DFT results

With DFT (r2SCAN), we obtain for TiTaC2 (R-3m) a plasma energy of 6.4 eV, a root mean square Fermi speed of 0.76 ×10⁶ m/s, a coupling weighted logarithmic mean phonon energy of 34 meV, a coupling weighted root mean square phonon energy of 48 meV, a lambda times mean square phonon energy of 1200 meV² and a phonon energy below which half of lambda lies of 34 meV.
Calculations on L12 Cu3Ag (Pm-3m) with DFT (r2SCAN) yield a plasma energy of 8.5 eV, a root mean square Fermi speed of 1.14 ×10⁶ m/s, a coupling weighted logarithmic mean phonon energy of 15 meV, a coupling weighted root mean square phonon energy of 17 meV, a lambda times mean square phonon energy of 46 meV² and a phonon energy below which half of lambda lies of 15 meV.
With PBEsol with spin–orbit coupling, we obtain for WSi (P4/nmm) a plasma energy (a) of 3.1 eV and a plasma energy (c) of 3.2 eV.
Calculations on La3Ir2B2N3 (I4/mmm) with PBEsol with spin–orbit coupling yield a plasma energy (a) of 3.1 eV and a plasma energy (c) of 2.1 eV.
Calculations on TiOsP (P-62m) with PBEsol with spin–orbit coupling yield a plasma energy of 2.7 eV, a root mean square Fermi speed of 0.22 ×10⁶ m/s, a coupling weighted logarithmic mean phonon energy of 13 meV, a coupling weighted root mean square phonon energy of 19 meV, a lambda times mean square phonon energy of 440 meV² and a phonon energy below which half of lambda lies of 11 meV.
Calculations on Sc4NbRu5 (P4/mmm) with DFT (r2SCAN) yield a plasma energy of 5.8 eV, a root mean square Fermi speed of 0.65 ×10⁶ m/s, a coupling weighted logarithmic mean phonon energy of 19 meV, a coupling weighted root mean square phonon energy of 22 meV, a lambda times mean square phonon energy of 110 meV² and a phonon energy below which half of lambda lies of 19 meV.
With DFT (r2SCAN), we obtain for CuAl (Cmcm) a plasma energy of 8.2 eV, a root mean square Fermi speed of 1.20 ×10⁶ m/s, a states of both spins at Fermi level of 0.24 per eV per atom, an electron phonon coupling lambda of 0.31, a transport electron phonon coupling of 0.32 and a phonon energy below which half of the transport coupling lies of 14 meV.
Calculations on ThRhSi3 (I4mm) with PBEsol with spin–orbit coupling yield a plasma energy (a) of 4.3 eV and a plasma energy (c) of 2.8 eV.
With DFT (r2SCAN), we obtain for Y3In5 (Cmcm) a plasma energy (a) of 3.5 eV, a plasma energy (b) of 2.8 eV and a plasma energy (c) of 3.3 eV.
Calculations on LaIrP (I4_1md) with PBEsol with spin–orbit coupling yield a plasma energy of 2.9 eV, a root mean square Fermi speed of 0.32 ×10⁶ m/s, a coupling weighted logarithmic mean phonon energy of 13 meV, a coupling weighted root mean square phonon energy of 17 meV, a lambda times mean square phonon energy of 270 meV² and a phonon energy below which half of lambda lies of 12 meV.
Calculations on SrGa4 (I4/mmm) with DFT (r2SCAN) yield a plasma energy of 4.8 eV, a root mean square Fermi speed of 1.03 ×10⁶ m/s, a coupling weighted logarithmic mean phonon energy of 11 meV, a coupling weighted root mean square phonon energy of 15 meV, a lambda times mean square phonon energy of 75 meV² and a phonon energy below which half of lambda lies of 12 meV.
With DFT (r2SCAN), we obtain for La2Ru3RhGe4 (P-4m2) a plasma energy (a) of 3.0 eV and a plasma energy (c) of 4.7 eV.
Calculations on α-WB (I4_1/amd) with DFT (r2SCAN) yield a plasma energy of 5.9 eV, a root mean square Fermi speed of 0.70 ×10⁶ m/s, a coupling weighted logarithmic mean phonon energy of 25 meV, a coupling weighted root mean square phonon energy of 37 meV, a lambda times mean square phonon energy of 630 meV² and a phonon energy below which half of lambda lies of 20 meV.
Calculations on Ba4RhAuZn2 (P-6m2) with PBEsol with spin–orbit coupling yield a plasma energy of 1.8 eV, a root mean square Fermi speed of 0.34 ×10⁶ m/s, a states of both spins at Fermi level of 0.37 per eV per atom, an electron phonon coupling lambda of 0.17, a transport electron phonon coupling of 0.18 and a phonon energy below which half of the transport coupling lies of 8.1 meV.
With DFT (r2SCAN), we obtain for Rh4AlSi3 (R3) a plasma energy (a) of 3.0 eV and a plasma energy (c) of 3.2 eV.
Calculations on WC-type VN (P-6m2) with DFT (r2SCAN) yield a plasma energy (a) of 1.7 eV and a plasma energy (c) of 1.5 eV. When VN (Fm-3m) is measured, the plasma energy is 8.04 eV (film, 295 K, Drude-Lorentz fit to published optical spectra).
With DFT (r2SCAN), we obtain for Pt2Ge (I4/mmm) a plasma energy of 7.2 eV, a root mean square Fermi speed of 1.12 ×10⁶ m/s, a states of both spins at Fermi level of 0.26 per eV per atom, an electron phonon coupling lambda of 0.27, a transport electron phonon coupling of 0.29 and a phonon energy below which half of the transport coupling lies of 8.4 meV.
Calculations on ScTe (P6_3/mmc) with DFT (r2SCAN) yield a plasma energy (a) of 2.5 eV and a plasma energy (c) of 1.7 eV.
With PBEsol with spin–orbit coupling, we obtain for InTe (Fm-3m) a plasma energy of 6.8 eV, a root mean square Fermi speed of 1.11 ×10⁶ m/s, a coupling weighted logarithmic mean phonon energy of 8.4 meV, a coupling weighted root mean square phonon energy of 9.8 meV, a lambda times mean square phonon energy of 62 meV² and a phonon energy below which half of lambda lies of 10 meV.
Calculations on Ta4GaC3 (P6_3/mmc) with DFT (r2SCAN) yield a plasma energy (a) of 4.2 eV and a plasma energy (c) of 3.5 eV.
Calculations on Sc3TlB (Pm-3m) with PBEsol with spin–orbit coupling yield a plasma energy of 2.5 eV, a root mean square Fermi speed of 0.20 ×10⁶ m/s, a coupling weighted logarithmic mean phonon energy of 19 meV, a coupling weighted root mean square phonon energy of 29 meV, a lambda times mean square phonon energy of 660 meV² and a phonon energy below which half of lambda lies of 19 meV.
With PBEsol with spin–orbit coupling, we obtain for ZrSb (P213) a plasma energy of 3.7 eV, a root mean square Fermi speed of 0.52 ×10⁶ m/s, a coupling weighted logarithmic mean phonon energy of 16 meV, a coupling weighted root mean square phonon energy of 18 meV, a lambda times mean square phonon energy of 82 meV² and a phonon energy below which half of lambda lies of 17 meV.
Calculations on Nb5Si3 (I4/mcm) with DFT (r2SCAN) yield a plasma energy of 3.7 eV, a root mean square Fermi speed of 0.49 ×10⁶ m/s, a coupling weighted logarithmic mean phonon energy of 24 meV, a coupling weighted root mean square phonon energy of 27 meV, a lambda times mean square phonon energy of 230 meV² and a phonon energy below which half of lambda lies of 22 meV.
Calculations on kagome LuV6Sn6 with PBEsol with spin–orbit coupling yield a plasma energy of 1.8 eV, a root mean square Fermi speed of 0.29 ×10⁶ m/s, a states of both spins at Fermi level of 0.26 per eV per atom, an electron phonon coupling lambda of 0.25, a transport electron phonon coupling of 0.35 and a phonon energy below which half of the transport coupling lies of 5.0 meV.
Calculations on delta-FeAl3Si2 (Pbcn) with DFT (r2SCAN) yield a plasma energy (a) of 2.2 eV, a plasma energy (b) of 2.1 eV and a plasma energy (c) of 3.6 eV.
Calculations on Cu3Si (I4/mmm) with DFT (r2SCAN) yield a plasma energy (a) of 7.6 eV and a plasma energy (c) of 6.9 eV.
Calculations on Lu2Cu2In (P4/mbm) with DFT (r2SCAN) yield a plasma energy of 4.5 eV, a root mean square Fermi speed of 0.47 ×10⁶ m/s, a states of both spins at Fermi level of 0.69 per eV per atom, an electron phonon coupling lambda of 0.45, a transport electron phonon coupling of 0.50 and a phonon energy below which half of the transport coupling lies of 11 meV.
Calculations on Ni3In2S2 shandite with DFT (r2SCAN) yield a plasma energy of 3.2 eV, a root mean square Fermi speed of 0.40 ×10⁶ m/s, a states of both spins at Fermi level of 0.40 per eV per atom, an electron phonon coupling lambda of 0.25, a transport electron phonon coupling of 0.25 and a phonon energy below which half of the transport coupling lies of 16 meV.
Calculations on NiRh4Zn5 (P4/mmm) with DFT (r2SCAN) yield a plasma energy of 5.9 eV, a root mean square Fermi speed of 0.65 ×10⁶ m/s, a states of both spins at Fermi level of 0.41 per eV per atom, an electron phonon coupling lambda of 0.16, a transport electron phonon coupling of 0.18 and a phonon energy below which half of the transport coupling lies of 14 meV.
Calculations on SrGa2 (P6/mmm) with DFT (r2SCAN) yield a plasma energy (a) of 4.4 eV and a plasma energy (c) of 2.7 eV.
Calculations on SrGaSn (P6_3/mmc) with DFT (r2SCAN) yield a plasma energy of 1.9 eV, a root mean square Fermi speed of 0.50 ×10⁶ m/s, a states of both spins at Fermi level of 0.16 per eV per atom, an electron phonon coupling lambda of 0.25, a transport electron phonon coupling of 0.23 and a phonon energy below which half of the transport coupling lies of 9.1 meV.
Calculations on Y2Ni2Sn (Immm) with DFT (r2SCAN) yield a plasma energy of 3.6 eV, a root mean square Fermi speed of 0.40 ×10⁶ m/s, a states of both spins at Fermi level of 0.64 per eV per atom, an electron phonon coupling lambda of 0.41, a transport electron phonon coupling of 0.43 and a phonon energy below which half of the transport coupling lies of 13 meV.